DFT results

cubic disilver oxide (space group Pn-3m), (111) surface plane, 8.1 Å film by HSEsol -> IP 5.83 eV
Cd4HgS5 (space group I-4m2), (100) surface, 8.4 Å film by GGA-PBE -> IP 5.89 eV
ordered Si0.5Ge0.25Sn0.25 (space group Pmm2), neutral interstitial Sn (Sn_i), 32-atom cell, from the pure elements by r2SCAN+rVV10 (remark: doubtful: it includes the strain energy of another functional's geometry) -> energy of formation 4.01 eV
Ba2TiRuO6 (space group P4/mmm) by DFT-LDA -> E_form -2.86 eV/atom
AlVSe2Te2 (space group Pm) by vdW-DF-C09 -> computed Eg 0.00 eV
Hf2CrN3 (space group P-3m1), (10-10) surface, 5.5 Å film by GGA-PBE -> work function 3.51 eV
1T-CrTe2 (space group P-3m1), sheet, 2 layers by DFT-LDA -> work function 5.23 eV
marcasite FeTe2 (space group Pnnm), (001) surface, 5.8 Å film by r²SCAN (remark: doubtful) -> work function 4.87 eV
CdSb (space group Pbca), (001) surface, 8.7 Å film by GGA-PBE -> CBM depth below vacuum 3.76 eV
TaCu (space group R-3m), neutral Cu-on-Ta antisite defect (Cu_Ta), 32-atom cell, Cu-rich by SevenNet-l3i5 (machine-learned potential) -> energy of formation -0.03 eV
B2 MgAu (space group Pm-3m) by PET-MAD-S 1.6 (machine-learned potential) -> volume per atom 17.6 Å³/atom [measured: volume = 17.48 Å³/atom (diffraction)]
ordered Na0.5Li0.5AlO2 (space group C2/m), (010) surface plane, 5.7 Å film by GGA-PBEsol -> CBM depth below vacuum 1.99 eV
ordered Zr0.25Ti0.75O2 (space group Pm), vanadium-for-Ti substitution (site 1 of 3), 1 in 6 by GGA-PBEsol (remark: doubtful) -> maximum spin magnetic moment on a single atom 0.860 Bohr magnetons
SrIn2SbP (space group P6_3mc), (11-20) surface plane, 4.4 Å film by GGA-PBE -> surface formation energy 0.41 J/m^2
AlInB3N5 (space group Cm) by PET-OMAD-S (machine-learned potential) -> polycrystalline shear modulus in the Voigt-Reuss-Hill approximation 145.2 GPa, Hill Young's modulus EH 366.9 GPa, max. Γ phonon freq. (computed cell) 983.0 cm-1, ΔE_mix vs. Imm2 Al2B3N5 and Imm2 In2B3N5 19.39 meV atom⁻¹, Poisson's ratio from the Hill-averaged bulk and shear moduli 0.263, longitudinal wave velocity of the polycrystalline aggregate 9.551 km s⁻¹
Bi2Sb2SeTe5 (space group Pm) by r2SCAN+D3(BJ) -> computed smallest valence-to-conduction band gap at the same k-point 0.403 eV